Simulation summary

| compound | space group | case | functional | calculated energy band gap [eV] | measured |
|---|---|---|---|---|---|
| Li6BiSb | P4/mmm, tetragonal | - | DFT-HSE06 | 0.8 | - |
| MgGa2SiN4 | I-42m, tetragonal | under biaxial strain of +3% in the (001) plane | r²SCAN0 | 4.9 | - |
| Ag3TaS3Se | R3m | - | r²SCANh+SOC | 2.6 | - |
| B2NP | I-42d, tetragonal | - | r²SCAN-L | 2.6 | - |
| In2Au3As5 | R3m, rhombohedral | cell parameters taken from In2Au3Sb5 | DFT-HSE06 | 0.0 | - |
| Rh2NiZn4 | I4/mmm | - | DFT-HSE06 | 0.0 | - |
| SnPb2O4 | P1, triclinic | biaxially strained by +4.5% in the (001) plane, cell otherwise fixed | DFT-HSE06 | 2.7 | - |
| Na3GaI4 | I4/mmm, tetragonal | - | DFT (LDA) | 1.7 | - |
| In2Ga2AlAs5 | I-4m2, tetragonal | - | DFT-HSE06 | 1.1 | - |
| ScGa3O6 | P-6m2, hexagonal | - | rSCAN | 2.6 | - |
| Ti3W3Ge2Si | P-62m | - | rMS-RPBEl | 0.0 | - |
| LuNa2GaS4 | I-4, tetragonal | cell parameters taken from LuAg2GaS4 | DD-RSH-CAM | 5.2 | - |
| NaHf2N3 | P-3m1, trigonal | - | mBEEF | 2.4 | - |
| alpha-LiIO3 | - | P = 2.5 GPa | RS-DDH | 5.7 | LiIO3 (P63) at ambient pressure: band gap 4.43 eV (experimental indirect gap at room temperature) |
| CaZrHf2O7 | C2, monoclinic | under biaxial strain of -1% in the (001) plane | DFT-HSE06 | 6.2 | - |
| monoclinic CaGe2O5 | - | - | DFT-PBEsol | 2.7 | - |
| Ta4Mo | I4/m, tetragonal | - | HSEsol | 0.0 | - |
| AlN | - | - | WC | 4.2 | band gap 6.02 eV (wurtzite, 298 K) |
| Cd2Sn2S3Se | Cm, monoclinic | cell parameters taken from Sn2Pb2S3Se | WC | 0.5 | - |
| CdSc3O | Pm-3m, cubic | - | DFT-HSE06 | 0.0 | - |
| In4Te3 | R-3m, rhombohedral | - | DFT (LDA) | 0.0 | In4Te3 (Pnnm): band gap 0.48 eV |
| Sr3AsBr3 | Pm-3m | - | DFT-HSE06 | 2.3 | - |
| AgY2AsTe2 | I-4m2 | - | DFT-HSE06 | 1.4 | - |
| GaAl3PAs3 | Pmm2, orthorhombic | - | DFT-HSE06 | 2.0 | - |